{"compound": "C15 V2Ta", "space_group": "Fd-3m", "experiment": "bulk modulus = 194 GPa (C15, 298 K)", "method": "RPBE", "bulk modulus K [GPa]": 187}
{"compound": "B2 cesium bromide", "experiment": "bulk modulus = 15.5 GPa (CsCl type)", "method": "revPBE", "bulk modulus K [GPa]": 9}
{"compound": "half-Heusler titanium nickel tin", "space_group": "F-43m", "experiment": "bulk modulus = 124.9 GPa", "method": "RPBE", "bulk modulus K [GPa]": 116}
{"compound": "indium arsenide (InAs)", "experiment": "bulk modulus = 61 GPa", "method": "PBE", "bulk modulus K [GPa]": 48}